Relaxed structures from a DFT study of Nb on Bi's site in Bi2Se3 (R-3m)

They can include metastable forms and reference structures, such as a clean host or a free molecule. Learned potentials proposed many of the starting structures, and made any amorphous part.

A periodic cell (Bi19NbSe30, charge +2), relaxed in r2SCAN+rVV10 with forces of up to 0.15 eV/Å left:
50
Lattice="-10.3616 3.5894 0 -4.1447 -4.7858 -9.76 -6.217 -5.9823 9.76" pbc="T T T"
Se -4.174 -4.789 -9.729
Bi -12.407 -2.375 -7.782
Bi -8.285 -2.432 -7.811
Se -14.509 -3.563 -6.27
Se -10.353 -3.63 -6.26
Se -6.216 -3.625 -6.268
Se -12.399 0.033 -6.246
Se -16.6 -4.792 -3.503
Se -12.453 -4.786 -3.468
Se -8.275 -4.8 -3.472
Se -14.496 -1.216 -3.492
Se -6.214 -1.194 -3.474
Se -10.339 -1.233 -3.446
Bi -18.653 -5.956 -1.939
Bi -14.517 -5.99 -1.939
Bi -10.359 -5.995 -1.913
Bi -6.224 -5.997 -1.943
Bi -12.457 -2.405 -1.936
Bi -8.307 -2.403 -1.926
Bi -4.145 -2.391 -1.948
Bi -10.356 1.228 -1.937
Se -8.298 -7.196 0.008
Se -16.584 -7.147 0.031
Se -12.442 -7.15 0.026
Se -10.329 -3.599 0.036
Se -4.164 0 -0.009
Se -6.014 -3.71 0.147
Se -12.64 -0.107 0.14
Se -8.293 -0.018 0.062
Se -14.507 -3.366 0.159
Nb -14.514 -1.191 1.84
Bi -16.556 -4.813 1.916
Bi -12.469 -4.814 1.923
Bi -8.324 -4.753 1.9
Bi -10.371 -1.161 1.921
Bi -6.248 -1.206 1.902
Bi -2.024 -1.196 1.891
Bi -10.35 -8.37 1.972
Se -5.973 -5.84 3.27
Se -4.139 -2.681 3.263
Se -12.678 -2.254 3.282
Se -14.499 -5.993 3.494
Se -10.364 -5.938 3.494
Se -8.328 -2.372 3.469
Se -8.272 -7.181 6.274
Se -14.562 -3.618 6.273
Se -6.231 -3.594 6.274
Se -10.399 -3.544 6.275
Bi -12.439 -4.789 7.832
Bi -8.298 -4.773 7.836

A periodic cell (Bi19NbSe30, charge +1, atomic moments summing to 0.8 μB), relaxed in r2SCAN+rVV10:
50
Lattice="-10.3616 3.5894 0 -4.1447 -4.7858 -9.76 -6.217 -5.9823 9.76" pbc="T T T"
Se -4.159 -4.783 -9.755
Bi -12.418 -2.38 -7.803
Bi -8.29 -2.413 -7.815
Se -14.505 -3.569 -6.274
Se -10.358 -3.611 -6.273
Se -6.221 -3.604 -6.27
Se -12.409 0.032 -6.262
Se -16.594 -4.789 -3.478
Se -12.458 -4.791 -3.457
Se -8.29 -4.807 -3.46
Se -14.501 -1.213 -3.477
Se -6.206 -1.2 -3.461
Se -10.317 -1.232 -3.44
Bi -18.668 -5.97 -1.924
Bi -14.524 -5.993 -1.934
Bi -10.37 -5.995 -1.911
Bi -6.229 -5.995 -1.928
Bi -12.457 -2.403 -1.921
Bi -8.293 -2.402 -1.926
Bi -4.147 -2.39 -1.937
Bi -10.352 1.219 -1.928
Se -16.586 -7.171 0.014
Se -12.44 -7.163 0.016
Se -8.297 -7.196 0
Se -10.329 -3.601 0.032
Se -8.313 -0.022 0.042
Se -4.163 0.004 -0.006
Se -6.027 -3.689 0.129
Se -14.5 -3.397 0.113
Se -12.613 -0.09 0.124
Nb -14.505 -1.198 1.791
Bi -16.556 -4.78 1.938
Bi -12.468 -4.793 1.918
Bi -8.286 -4.759 1.912
Bi -10.39 -1.17 1.914
Bi -6.227 -1.22 1.922
Bi -2.061 -1.214 1.932
Bi -10.359 -8.373 1.96
Se -5.977 -5.852 3.279
Se -4.142 -2.628 3.256
Se -12.678 -2.264 3.275
Se -14.498 -5.975 3.495
Se -10.353 -5.94 3.468
Se -8.324 -2.374 3.462
Se -8.28 -7.187 6.285
Se -14.556 -3.622 6.285
Se -10.396 -3.559 6.294
Se -6.233 -3.597 6.285
Bi -8.287 -4.783 7.846
Bi -12.439 -4.78 7.854

A periodic cell (Bi37NbSe57, charge +2), relaxed in r2SCAN+rVV10:
95
Lattice="-4.1447 9.5717 -9.76 -14.5063 3.5894 0 -4.1447 11.9646 9.76" pbc="T T T"
Bi -8.299 11.938 -7.8
Bi -16.583 11.963 -7.813
Bi -12.454 11.956 -7.807
Se -4.147 7.182 -6.258
Se -14.519 10.758 -6.259
Se -6.218 10.756 -6.252
Se -8.292 14.344 -6.271
Se -16.576 14.356 -6.256
Se -12.409 14.368 -6.27
Se -10.376 10.757 -6.25
Se -10.365 5.986 -3.482
Se -6.216 6.002 -3.469
Se -16.581 9.583 -3.473
Se -12.428 9.568 -3.472
Se -8.278 9.568 -3.467
Se -4.14 9.568 -3.493
Se -6.213 13.149 -3.473
Se -14.498 13.15 -3.469
Se -16.583 16.743 -3.482
Se -12.456 16.731 -3.458
Se -8.318 16.755 -3.489
Se -10.32 13.134 -3.447
Bi -12.438 4.788 -1.929
Bi -8.31 4.794 -1.912
Bi -4.15 4.785 -1.934
Bi -14.495 8.371 -1.922
Bi -10.364 8.357 -1.909
Bi -6.221 8.376 -1.94
Bi -12.443 11.94 -1.902
Bi -16.579 11.961 -1.943
Bi -8.295 11.967 -1.932
Bi -18.65 15.559 -1.948
Bi -14.503 15.564 -1.937
Bi -10.347 15.579 -1.913
Bi -6.213 15.573 -1.925
Bi -16.602 19.169 -1.928
Bi -12.432 19.182 -1.919
Bi -8.282 19.155 -1.927
Se -0.013 0.009 0.004
Se -10.363 3.598 0.012
Se -6.217 3.627 0.043
Se -2.08 3.62 0.037
Se -12.436 7.18 0.015
Se -8.285 7.191 0.022
Se -14.502 10.764 0.006
Se -10.339 10.76 0.049
Se -12.469 14.345 0.035
Se -8.282 14.338 0.039
Se -14.545 17.933 0.017
Se -10.374 17.94 0.001
Se -18.665 17.952 -0.013
Se -20.74 21.539 -0.004
Se -16.59 21.544 -0.002
Se -12.45 21.531 0.009
Se -16.777 14.248 0.15
Se -4.145 7.417 0.163
Se -6.016 10.655 0.165
Nb -4.168 9.572 1.831
Bi -6.209 5.949 1.904
Bi -10.367 5.986 1.942
Bi -16.611 9.541 1.907
Bi -8.318 9.601 1.915
Bi -14.505 13.202 1.9
Bi -6.26 13.16 1.902
Bi -16.549 16.755 1.886
Bi -8.299 16.762 1.947
Bi -18.663 20.329 1.931
Bi -10.365 20.34 1.948
Bi -14.511 5.971 1.954
Bi -12.463 9.576 1.951
Bi -10.391 13.178 1.972
Bi -12.424 16.771 1.957
Bi -14.516 20.342 1.951
Se -18.654 15.273 3.248
Se -5.974 8.522 3.265
Se -16.838 12.114 3.252
Se -14.548 8.388 3.492
Se -10.347 8.397 3.493
Se -12.486 11.985 3.496
Se -8.303 11.983 3.495
Se -6.224 15.527 3.478
Se -14.517 15.567 3.48
Se -10.37 15.576 3.515
Se -16.597 19.112 3.478
Se -12.442 19.155 3.507
Se -14.531 10.783 6.266
Se -10.368 10.798 6.281
Se -6.236 10.784 6.272
Se -16.599 14.362 6.26
Se -12.44 14.376 6.284
Se -8.298 14.417 6.307
Se -18.662 17.936 6.275
Bi -14.52 13.179 7.828
Bi -10.388 13.165 7.847
Bi -6.204 13.162 7.842

A periodic cell (Bi37NbSe57, charge +1, atomic moments summing to 0.8 μB), relaxed in r2SCAN+rVV10:
95
Lattice="-4.1447 9.5717 -9.76 -14.5063 3.5894 0 -4.1447 11.9646 9.76" pbc="T T T"
Bi -16.58 11.965 -7.817
Bi -12.443 11.965 -7.812
Bi -8.293 11.952 -7.81
Se -4.145 7.18 -6.262
Se -14.512 10.762 -6.264
Se -10.368 10.759 -6.261
Se -6.217 10.761 -6.26
Se -16.573 14.361 -6.262
Se -12.408 14.375 -6.268
Se -8.291 14.357 -6.262
Se -10.359 5.983 -3.485
Se -6.209 5.987 -3.472
Se -16.58 9.572 -3.477
Se -12.428 9.568 -3.476
Se -8.283 9.576 -3.475
Se -4.136 9.577 -3.492
Se -10.321 13.133 -3.45
Se -14.488 13.158 -3.473
Se -6.211 13.152 -3.475
Se -16.581 16.743 -3.481
Se -12.462 16.732 -3.462
Se -8.312 16.749 -3.484
Bi -12.434 4.782 -1.934
Bi -8.296 4.789 -1.919
Bi -4.145 4.779 -1.929
Bi -14.498 8.363 -1.925
Bi -10.359 8.361 -1.919
Bi -6.216 8.376 -1.938
Bi -12.439 11.942 -1.902
Bi -16.572 11.958 -1.944
Bi -8.292 11.965 -1.929
Bi -18.65 15.564 -1.945
Bi -14.493 15.566 -1.936
Bi -10.342 15.56 -1.899
Bi -6.216 15.569 -1.918
Bi -16.595 19.16 -1.922
Bi -12.438 19.164 -1.921
Bi -8.292 19.152 -1.936
Se -0.006 0.006 0.003
Se -10.36 3.594 0.01
Se -6.216 3.613 0.024
Se -2.072 3.594 0.011
Se -12.432 7.179 0.009
Se -8.281 7.186 0.01
Se -14.503 10.758 0.001
Se -10.334 10.757 0.037
Se -12.465 14.345 0.028
Se -8.302 14.351 0.017
Se -14.527 17.939 0.007
Se -10.368 17.941 0.004
Se -18.663 17.951 -0.007
Se -20.734 21.536 0.003
Se -16.584 21.542 0.001
Se -12.444 21.533 0.01
Se -4.139 7.38 0.117
Se -6.036 10.672 0.134
Se -16.768 14.252 0.136
Nb -4.163 9.56 1.784
Bi -14.511 5.981 1.945
Bi -10.358 5.986 1.94
Bi -6.197 5.978 1.917
Bi -16.605 9.573 1.931
Bi -12.451 9.573 1.949
Bi -8.281 9.591 1.92
Bi -6.227 13.145 1.94
Bi -14.53 13.179 1.92
Bi -16.578 16.739 1.927
Bi -12.434 16.76 1.946
Bi -8.291 16.75 1.946
Bi -18.662 20.326 1.937
Bi -14.516 20.333 1.944
Bi -10.363 20.338 1.941
Bi -10.383 13.171 1.96
Se -5.978 8.506 3.289
Se -16.816 12.088 3.282
Se -18.657 15.315 3.261
Se -14.53 8.39 3.498
Se -10.339 8.394 3.487
Se -12.478 11.978 3.494
Se -8.3 11.972 3.499
Se -6.216 15.535 3.498
Se -14.517 15.555 3.489
Se -10.37 15.566 3.506
Se -16.594 19.118 3.493
Se -12.437 19.148 3.5
Se -14.528 10.778 6.271
Se -10.37 10.787 6.28
Se -6.229 10.769 6.27
Se -16.592 14.358 6.26
Se -12.44 14.363 6.28
Se -8.292 14.406 6.3
Se -18.653 17.928 6.27
Bi -14.52 13.173 7.826
Bi -10.379 13.165 7.846
Bi -6.205 13.163 7.843

A periodic cell (Bi19NbSe30, charge +2), relaxed in HSE06:
50
Lattice="-10.3616 3.5894 0 -4.1447 -4.7858 -9.76 -6.217 -5.9823 9.76" pbc="T T T"
Se -4.184 -4.794 -9.731
Bi -12.403 -2.378 -7.804
Bi -8.281 -2.434 -7.829
Se -14.504 -3.56 -6.315
Se -10.355 -3.628 -6.313
Se -6.212 -3.626 -6.315
Se -12.398 0.027 -6.297
Se -16.604 -4.787 -3.453
Se -12.459 -4.779 -3.423
Se -8.273 -4.794 -3.423
Se -14.495 -1.218 -3.449
Se -10.34 -1.237 -3.402
Se -6.211 -1.19 -3.427
Bi -18.656 -5.95 -1.92
Bi -14.52 -5.99 -1.924
Bi -10.361 -5.992 -1.895
Bi -6.23 -5.993 -1.926
Bi -12.46 -2.404 -1.917
Bi -8.313 -2.399 -1.912
Bi -4.15 -2.389 -1.927
Bi -10.356 1.23 -1.921
Se -8.298 -7.196 0.005
Se -16.584 -7.141 0.032
Se -12.44 -7.144 0.026
Se -10.32 -3.602 0.041
Se -4.166 -0.001 -0.009
Se -12.651 -0.114 0.15
Se -8.291 -0.027 0.066
Se -6.001 -3.716 0.154
Se -14.506 -3.351 0.167
Nb -14.513 -1.189 1.81
Bi -16.55 -4.816 1.898
Bi -12.472 -4.813 1.906
Bi -8.319 -4.747 1.882
Bi -10.375 -1.158 1.903
Bi -6.247 -1.213 1.881
Bi -2.02 -1.203 1.875
Bi -10.347 -8.371 1.953
Se -5.952 -5.834 3.213
Se -4.138 -2.696 3.21
Se -12.691 -2.246 3.225
Se -10.362 -5.94 3.44
Se -8.327 -2.368 3.42
Se -14.496 -5.993 3.45
Se -8.278 -7.186 6.329
Se -14.566 -3.626 6.325
Se -6.239 -3.594 6.328
Se -10.399 -3.543 6.328
Bi -12.437 -4.793 7.857
Bi -8.298 -4.776 7.86

A periodic cell (Bi19NbSe30, charge +1, net moment 1 μB), relaxed in HSE06 with forces of up to 0.12 eV/Å left:
50
Lattice="-10.3616 3.5894 0 -4.1447 -4.7858 -9.76 -6.217 -5.9823 9.76" pbc="T T T"
Bi -12.411 -2.383 -7.821
Bi -8.289 -2.414 -7.829
Se -14.5 -3.569 -6.314
Se -10.356 -3.608 -6.307
Se -6.221 -3.607 -6.308
Se -12.408 0.03 -6.304
Se -16.591 -4.791 -3.441
Se -12.462 -4.789 -3.417
Se -8.288 -4.794 -3.424
Se -14.501 -1.213 -3.438
Se -10.322 -1.232 -3.412
Se -6.21 -1.202 -3.422
Bi -18.669 -5.964 -1.906
Bi -14.528 -5.994 -1.918
Bi -10.368 -5.992 -1.895
Bi -6.237 -5.998 -1.918
Bi -12.455 -2.403 -1.906
Bi -8.307 -2.393 -1.912
Bi -4.147 -2.383 -1.926
Bi -10.349 1.219 -1.912
Se -16.588 -7.17 0.013
Se -12.439 -7.161 0.015
Se -8.296 -7.196 0.001
Se -10.329 -3.602 0.034
Se -8.315 -0.022 0.043
Se -4.162 0.005 -0.005
Se -0.017 0.002 0.002
Se -6.014 -3.696 0.135
Se -14.501 -3.391 0.11
Se -12.62 -0.095 0.125
Nb -14.494 -1.206 1.752
Bi -10.358 -8.373 1.944
Bi -16.549 -4.776 1.922
Bi -12.467 -4.787 1.906
Bi -8.282 -4.762 1.9
Bi -10.391 -1.172 1.899
Bi -6.222 -1.223 1.911
Bi -2.062 -1.224 1.919
Se -5.961 -5.848 3.24
Se -4.144 -2.642 3.216
Se -12.687 -2.259 3.247
Se -10.355 -5.941 3.433
Se -8.322 -2.376 3.423
Se -14.496 -5.974 3.457
Se -8.281 -7.191 6.326
Se -14.562 -3.624 6.328
Se -10.401 -3.551 6.333
Se -6.24 -3.596 6.326
Bi -12.441 -4.781 7.873
Bi -8.292 -4.782 7.863

A periodic cell (Bi19NbSe30), relaxed in HSE06:
50
Lattice="-10.3616 3.5894 0 -4.1447 -4.7858 -9.76 -6.217 -5.9823 9.76" pbc="T T T"
Se -4.152 -4.769 -9.739
Bi -12.419 -2.383 -7.818
Bi -8.292 -2.41 -7.833
Se -14.512 -3.574 -6.316
Se -10.359 -3.607 -6.323
Se -6.224 -3.606 -6.3
Se -12.388 0.03 -6.291
Se -16.582 -4.795 -3.434
Se -12.456 -4.824 -3.417
Se -8.298 -4.822 -3.429
Se -14.523 -1.222 -3.434
Se -10.281 -1.201 -3.393
Se -6.192 -1.19 -3.407
Bi -18.687 -5.983 -1.894
Bi -14.524 -5.996 -1.92
Bi -10.369 -5.999 -1.903
Bi -6.243 -6.007 -1.903
Bi -12.468 -2.399 -1.928
Bi -8.28 -2.393 -1.908
Bi -4.149 -2.383 -1.931
Bi -10.328 1.237 -1.928
Se -16.584 -7.171 0.032
Se -12.425 -7.172 0.027
Se -8.294 -7.2 -0.003
Se -10.318 -3.606 0.019
Se -8.303 -0.035 0.033
Se -4.191 -0.012 -0.003
Se -6.024 -3.68 0.102
Se -14.462 -3.384 0.108
Se -12.617 -0.114 0.117
Nb -14.532 -1.185 1.76
Bi -16.557 -4.764 1.948
Bi -12.471 -4.788 1.891
Bi -8.294 -4.748 1.895
Bi -10.422 -1.177 1.885
Bi -6.237 -1.228 1.898
Bi -2.083 -1.219 1.946
Bi -10.344 -8.368 1.953
Se -5.96 -5.824 3.226
Se -4.16 -2.647 3.225
Se -12.684 -2.263 3.227
Se -14.498 -5.975 3.449
Se -10.345 -5.935 3.433
Se -8.34 -2.389 3.417
Se -8.261 -7.174 6.321
Se -14.548 -3.603 6.311
Se -10.392 -3.557 6.334
Se -6.256 -3.629 6.329
Bi -12.431 -4.76 7.887
Bi -8.29 -4.782 7.877

A periodic cell (Bi19NbSe30, net moment 2 μB), relaxed in HSE06 with forces of up to 0.16 eV/Å left:
50
Lattice="-10.3616 3.5894 0 -4.1447 -4.7858 -9.76 -6.217 -5.9823 9.76" pbc="T T T"
Bi -12.425 -2.393 -7.824
Bi -8.288 -2.391 -7.826
Se -14.521 -3.582 -6.305
Se -10.351 -3.592 -6.314
Se -6.228 -3.591 -6.304
Se -12.414 0.025 -6.306
Se -16.585 -4.8 -3.435
Se -12.464 -4.804 -3.427
Se -8.301 -4.797 -3.418
Se -14.509 -1.218 -3.438
Se -10.319 -1.217 -3.41
Se -6.212 -1.201 -3.429
Bi -18.677 -5.98 -1.892
Bi -14.529 -6 -1.926
Bi -10.374 -5.988 -1.896
Bi -6.235 -5.991 -1.909
Bi -12.474 -2.407 -1.9
Bi -8.303 -2.379 -1.909
Bi -4.155 -2.382 -1.929
Bi -10.341 1.219 -1.917
Se -16.593 -7.195 0.008
Se -12.431 -7.195 0.009
Se -8.297 -7.195 -0.009
Se -10.336 -3.594 0.02
Se -8.307 -0.008 0.01
Se -4.166 0.003 -0.008
Se -6.058 -3.665 0.093
Se -14.482 -3.452 0.074
Se -12.592 -0.089 0.101
Nb -14.515 -1.201 1.715
Bi -10.364 -8.366 1.936
Bi -12.452 -4.756 1.923
Bi -8.265 -4.761 1.916
Bi -16.561 -4.75 1.941
Bi -10.406 -1.187 1.914
Bi -6.185 -1.243 1.93
Bi -2.1 -1.228 1.949
Se -6.005 -5.875 3.256
Se -4.136 -2.576 3.275
Se -12.634 -2.286 3.25
Se -10.33 -5.947 3.44
Se -8.306 -2.391 3.436
Se -14.497 -5.956 3.458
Se -8.287 -7.188 6.325
Se -14.554 -3.617 6.317
Se -10.389 -3.57 6.33
Se -6.226 -3.592 6.323
Bi -12.444 -4.779 7.885
Bi -8.277 -4.777 7.868
Se -6.219 -5.972 9.75

A periodic cell (Bi19NbSe30, charge +2), relaxed in DD-RSH-CAM:
50
Lattice="-10.3616 3.5894 0 -4.1447 -4.7858 -9.76 -6.217 -5.9823 9.76" pbc="T T T"
Se -4.182 -4.793 -9.732
Bi -12.404 -2.378 -7.798
Bi -8.281 -2.432 -7.823
Se -14.505 -3.559 -6.299
Se -10.354 -3.628 -6.297
Se -6.213 -3.627 -6.3
Se -12.399 0.028 -6.281
Se -16.604 -4.787 -3.468
Se -14.495 -1.219 -3.463
Se -12.459 -4.779 -3.439
Se -8.272 -4.794 -3.436
Se -10.341 -1.239 -3.417
Se -6.211 -1.19 -3.443
Bi -18.657 -5.953 -1.927
Bi -14.52 -5.989 -1.93
Bi -10.361 -5.992 -1.901
Bi -6.23 -5.994 -1.93
Bi -12.459 -2.404 -1.922
Bi -8.311 -2.399 -1.915
Bi -4.15 -2.389 -1.933
Bi -10.357 1.229 -1.926
Se -8.299 -7.197 0.006
Se -16.584 -7.141 0.032
Se -12.441 -7.144 0.025
Se -10.321 -3.602 0.041
Se -4.166 0 -0.009
Se -8.293 -0.025 0.065
Se -6.002 -3.715 0.157
Se -14.506 -3.351 0.171
Se -12.652 -0.113 0.151
Nb -14.512 -1.19 1.809
Bi -16.551 -4.813 1.906
Bi -12.47 -4.811 1.913
Bi -8.316 -4.75 1.89
Bi -10.375 -1.16 1.91
Bi -6.245 -1.214 1.888
Bi -2.023 -1.204 1.881
Bi -10.349 -8.371 1.959
Se -5.949 -5.832 3.224
Se -4.138 -2.699 3.219
Se -12.694 -2.244 3.234
Se -8.326 -2.368 3.436
Se -14.495 -5.991 3.467
Se -10.362 -5.939 3.458
Se -8.28 -7.188 6.313
Se -14.566 -3.627 6.307
Se -6.239 -3.595 6.313
Se -10.399 -3.544 6.312
Bi -12.438 -4.792 7.85
Bi -8.299 -4.776 7.853

A periodic cell (Bi19NbSe30, charge +1, net moment 1 μB), relaxed in DD-RSH-CAM with forces of up to 0.12 eV/Å left:
50
Lattice="-10.3616 3.5894 0 -4.1447 -4.7858 -9.76 -6.217 -5.9823 9.76" pbc="T T T"
Bi -12.411 -2.383 -7.815
Bi -8.289 -2.413 -7.824
Se -14.5 -3.568 -6.297
Se -10.355 -3.608 -6.291
Se -6.221 -3.607 -6.294
Se -12.408 0.031 -6.288
Se -16.592 -4.79 -3.456
Se -14.502 -1.214 -3.455
Se -12.462 -4.787 -3.433
Se -8.287 -4.796 -3.437
Se -10.322 -1.235 -3.426
Se -6.208 -1.202 -3.437
Bi -18.669 -5.965 -1.913
Bi -14.528 -5.992 -1.923
Bi -10.368 -5.992 -1.901
Bi -6.235 -5.998 -1.921
Bi -12.455 -2.402 -1.91
Bi -8.304 -2.394 -1.915
Bi -4.147 -2.385 -1.93
Bi -10.352 1.216 -1.917
Se -16.588 -7.169 0.013
Se -12.439 -7.16 0.015
Se -8.297 -7.197 0.001
Se -10.329 -3.601 0.034
Se -8.315 -0.022 0.043
Se -4.162 0.005 -0.005
Se -0.017 0.001 0.002
Se -6.013 -3.696 0.14
Se -14.501 -3.391 0.113
Se -12.622 -0.094 0.128
Nb -14.493 -1.205 1.753
Bi -16.549 -4.775 1.928
Bi -12.467 -4.786 1.912
Bi -8.28 -4.764 1.906
Bi -10.392 -1.173 1.906
Bi -6.221 -1.224 1.917
Bi -2.063 -1.225 1.924
Bi -10.358 -8.372 1.95
Se -5.955 -5.844 3.248
Se -4.144 -2.647 3.225
Se -12.693 -2.256 3.253
Se -10.355 -5.939 3.45
Se -8.322 -2.376 3.439
Se -14.496 -5.973 3.474
Se -8.283 -7.192 6.311
Se -14.562 -3.626 6.311
Se -10.4 -3.552 6.317
Se -6.24 -3.597 6.311
Bi -12.442 -4.78 7.868
Bi -8.293 -4.782 7.857

A periodic cell (Bi19NbSe30), relaxed in DD-RSH-CAM:
50
Lattice="-10.3616 3.5894 0 -4.1447 -4.7858 -9.76 -6.217 -5.9823 9.76" pbc="T T T"
Se -4.152 -4.77 -9.736
Bi -12.418 -2.382 -7.813
Bi -8.291 -2.41 -7.83
Se -14.512 -3.572 -6.305
Se -10.358 -3.612 -6.313
Se -6.224 -3.609 -6.287
Se -12.386 0.033 -6.277
Se -16.583 -4.795 -3.446
Se -12.454 -4.819 -3.426
Se -8.293 -4.824 -3.439
Se -14.52 -1.223 -3.445
Se -10.283 -1.202 -3.401
Se -6.188 -1.191 -3.419
Bi -18.687 -5.985 -1.901
Bi -14.523 -5.995 -1.924
Bi -10.367 -6.001 -1.908
Bi -6.243 -6.01 -1.909
Bi -12.464 -2.398 -1.932
Bi -8.277 -2.393 -1.91
Bi -4.147 -2.383 -1.936
Bi -10.329 1.238 -1.931
Se -16.583 -7.167 0.034
Se -12.425 -7.169 0.03
Se -8.294 -7.201 -0.002
Se -10.317 -3.604 0.018
Se -8.302 -0.034 0.036
Se -4.194 -0.015 -0.002
Se -6.018 -3.69 0.11
Se -14.468 -3.375 0.12
Se -12.621 -0.113 0.126
Nb -14.533 -1.182 1.764
Bi -16.56 -4.768 1.948
Bi -12.472 -4.788 1.892
Bi -8.295 -4.752 1.897
Bi -10.416 -1.176 1.888
Bi -6.238 -1.23 1.9
Bi -2.078 -1.215 1.943
Bi -10.346 -8.37 1.959
Se -5.953 -5.815 3.234
Se -4.16 -2.66 3.233
Se -12.698 -2.253 3.23
Se -10.35 -5.931 3.445
Se -8.344 -2.389 3.429
Se -14.496 -5.975 3.461
Se -8.264 -7.176 6.31
Se -14.548 -3.605 6.293
Se -10.392 -3.554 6.321
Se -6.261 -3.632 6.318
Bi -12.432 -4.758 7.88
Bi -8.295 -4.781 7.873

A periodic cell (Bi19NbSe30, net moment 2 μB), relaxed in DD-RSH-CAM:
50
Lattice="-10.3616 3.5894 0 -4.1447 -4.7858 -9.76 -6.217 -5.9823 9.76" pbc="T T T"
Bi -12.42 -2.391 -7.82
Bi -8.289 -2.386 -7.824
Se -14.515 -3.584 -6.293
Se -10.347 -3.587 -6.292
Se -6.231 -3.587 -6.29
Se -12.418 0.026 -6.29
Se -16.584 -4.796 -3.456
Se -14.51 -1.215 -3.456
Se -12.463 -4.8 -3.439
Se -8.294 -4.797 -3.436
Se -10.324 -1.225 -3.426
Se -6.21 -1.208 -3.441
Bi -18.672 -5.979 -1.9
Bi -14.532 -5.996 -1.929
Bi -10.373 -5.99 -1.902
Bi -6.23 -5.993 -1.917
Bi -12.465 -2.409 -1.903
Bi -8.304 -2.383 -1.911
Bi -4.144 -2.381 -1.937
Bi -10.348 1.213 -1.913
Se -16.595 -7.193 0.001
Se -12.434 -7.193 0.002
Se -8.298 -7.194 -0.008
Se -10.336 -3.592 0.019
Se -8.312 -0.004 0.009
Se -4.161 0.003 -0.007
Se -6.055 -3.672 0.112
Se -14.492 -3.449 0.082
Se -12.594 -0.087 0.113
Nb -14.504 -1.201 1.696
Bi -10.367 -8.366 1.943
Bi -8.26 -4.777 1.932
Bi -16.563 -4.748 1.942
Bi -12.446 -4.749 1.926
Bi -10.399 -1.197 1.921
Bi -6.182 -1.233 1.937
Bi -2.102 -1.231 1.949
Se -5.988 -5.864 3.265
Se -4.145 -2.59 3.283
Se -12.651 -2.276 3.27
Se -14.496 -5.951 3.471
Se -10.342 -5.948 3.463
Se -8.301 -2.392 3.452
Se -8.29 -7.192 6.304
Se -14.56 -3.623 6.307
Se -10.394 -3.564 6.311
Se -6.231 -3.594 6.311
Bi -12.448 -4.781 7.879
Bi -8.289 -4.775 7.861
Se -6.218 -5.974 9.747
